r²SCAN predicts that Cu2Pt3O8 in C2/m has a volume of 11.3 Å^3/atom.
HSE06 predicts that spinel ZnGa2O4 in Fd-3m has a volume of 10.3 Å^3/atom.
r²SCAN predicts that W₆Ta₃As in P4/mmm, No. 123 has a volume of 16.4 Å^3/atom.
r²SCAN+rVV10 predicts that Cr₃LuSe₆ in R3̄, No. 148 has a volume of 21.8 Å^3/atom.
PBE gives Ru₄Ba₃As₄ in I4̄3m, No. 217 a volume of 22.2 Å^3/atom.
PBE gives Tl₂SiS₃ in P1̄, No. 2 a volume of 29.2 Å^3/atom.
r²SCAN predicts that Hf2Pd2Sn in P4/mbm has a volume of 18.9 Å^3/atom.
PBE predicts that Ni3RhBe4 in Im-3m has a volume of 9.4 Å^3/atom.
r²SCAN gives SnAg₂BaSe₄ in P2/c, No. 13 a volume of 31.7 Å^3/atom. In experiments on SnAg2BaSe4 (I222), the volume is 27.81 Å³/atom (298 K, diffraction).
r²SCAN gives silicon nitride in P4̄3m, No. 215 a volume of 9.8 Å^3/atom. Experimentally, Si3N4 (P63/m) has a volume of 10.39 Å³/atom (150 K, diffraction).
r²SCAN+U gives V₁₆Cr₃O₁₈F₂ in P1̄, No. 2 a volume of 10.4 Å^3/atom.
r²SCANh gives Sn₂Ca₂Ge₃O₁₂ in I4₁/acd, No. 142 a volume of 12.7 Å^3/atom.
r²SCAN+D3 predicts that Hg2Cl in R-3m has a volume of 26.2 Å^3/atom.
r²SCAN+rVV10 predicts that Pt₂CsTe₃ in R3̄m, No. 166 has a volume of 32.5 Å^3/atom.
HSE06 gives chalcopyrite BeGeN₂ a volume of 9.1 Å^3/atom.
r²SCAN gives Pr10Si6O20(CN2)N4 in P1 a volume of 13.8 Å^3/atom.
r²SCAN predicts that Ba₂K₂Te₂O₉ in P3̄m1, No. 164 has a volume of 15.1 Å^3/atom.
r²SCAN gives Na6Mn5Te8 in Cm a volume of 30.0 Å^3/atom.
r²SCAN+rVV10 gives NaRu4P4 in P4/mmm a volume of 16.2 Å^3/atom.
r²SCAN gives Ca₃IrC₃N₃ in P6₃/m, No. 176 a volume of 16.1 Å^3/atom.
r²SCAN+rVV10 predicts that Pb3GeO5 in P1 has a volume of 16.6 Å^3/atom. As measured, Pb3GeO5 (P21) has a volume of 16.69 Å³/atom (diffraction).
r²SCAN predicts that Cu₂KF₇ in Immm, No. 71 has a volume of 12.8 Å^3/atom.
r²SCAN predicts that InCs₂SbI₆ in C2/m, No. 12 has a volume of 48.0 Å^3/atom.
PBEsol predicts that Na5Mg3Ti2S10 in C2/m has a volume of 18.8 Å^3/atom.
r²SCAN predicts that NiMnGe in P6̄2m, No. 189 has a volume of 13.2 Å^3/atom.
r²SCAN predicts that ZrY₂O₄S in R3̄m, No. 166 has a volume of 14.3 Å^3/atom.
r²SCAN gives Co2Si-type SnPd₂ a volume of 16.8 Å^3/atom.
r²SCAN predicts that TaKSe₂ in P6₃/mmc, No. 194 has a volume of 22.6 Å^3/atom.
HSE06 predicts that Ti₂SiO₆ in C2, No. 5 has a volume of 20.6 Å^3/atom.
r²SCAN+U gives FeSiO₄ in I4̄, No. 82 a volume of 14.4 Å^3/atom.
r²SCAN+rVV10 predicts that tetragonal Heusler SnRhMn₂ has a volume of 15.5 Å^3/atom.
r²SCAN+U predicts that CrF2 in P21/c has a volume of 14.8 Å^3/atom.